Calculated properties

| Formula | Symmetry | Case | measured | Functional | Remark | Result |
|---|---|---|---|---|---|---|
| orthorhombic V11Ir | Immm | (001) facet, 6.2 Å thin film | - | vdW-DF-C09 | - | work function 4.5 eV |
| TlSbO4 | Cmmm | - | - | AM05 | doubtful: it includes the strain energy of another functional's geometry | formation energy -0.9 eV per atom |
| tetragonal MnPdAl2 | P4/mmm | neutral Al-on-Mn antisite defect, 32 atoms per supercell | - | WC | - | density of states within about 0.4 eV of the Fermi level 0.473 states/eV per atom; spin polarisation near the Fermi level -17.52 %; net spin moment of the cell 15.43 μB; largest spin moment on one atom 2.411 μB |
| TiRh2Pd | P4/mmm | neutral Ti-on-Pd antisite, 32-atom cell, from the pure elements | - | PET-OMAD-S (machine-learned potential) | - | formation energy -0.7 eV |
| tetragonal MoIrCo3Ni3 | P-4m2 | neutral Ir-on-Ni antisite defect (next to 4 Co, 4 Ir and 4 Ni), 32 atoms per supercell | - | r2SCAN meta-GGA | - | density of states within about 0.4 eV of the Fermi level 0.960 states/eV per atom; spin polarisation near the Fermi level -7.97 %; net spin moment of the cell 26.58 μB; largest spin moment on one atom 1.823 μB |
| tetragonal Zr5S4 | I4/m | - | - | SOGGA11 | doubtful: it includes the strain energy of another functional's geometry | formation energy -1.4 eV per atom |
| monoclinic Ti10ZnSb5 | C2 | neutral Ti-site vacancy (15-fold site), 32-atom supercell, elemental reference states | - | PET-MAD-S 1.6 (machine-learned potential) | - | formation energy 1.7 eV |
| tetragonal GdZnSn2 | P4/nmm | (101) facet, 11.9 Å thin film | - | r2SCAN meta-GGA | doubtful: it includes the strain energy of another functional's geometry | surface energy 0.9 J/m² |
| orthorhombic Pd5CuSn2 | Pbam | neutral Pd-site vacancy (site 3 of 3), 32 atoms per supercell | - | DFT (PBEsol) | - | density of states within about 0.4 eV of the Fermi level 0.366 states/eV per atom |
| trigonal La3Bi2S | P-3m1 | substitutional P impurity at the S site, 1 in every 4 substituted | - | HSE06 hybrid DFT | - | substitution energy 0.8 eV |
| tetragonal Ba2AgIn7 | P-4m2 | neutral In-site vacancy (site 3 of 5), 30 atoms per supercell | - | HSEsol | - | density of states within about 0.4 eV of the Fermi level 0.337 states/eV per atom |
| orthorhombic SrCuO2 | - | - | a = 3.574, b = 16.332, c = 3.911 Å (orthorhombic, zigzag Cu-O chains, powder X-ray diffraction, on the paper's own axes) | DFT (PBEsol) | - | lattice constant a 3.578 Å; lattice constant b 16.00 Å; lattice constant c 3.917 Å |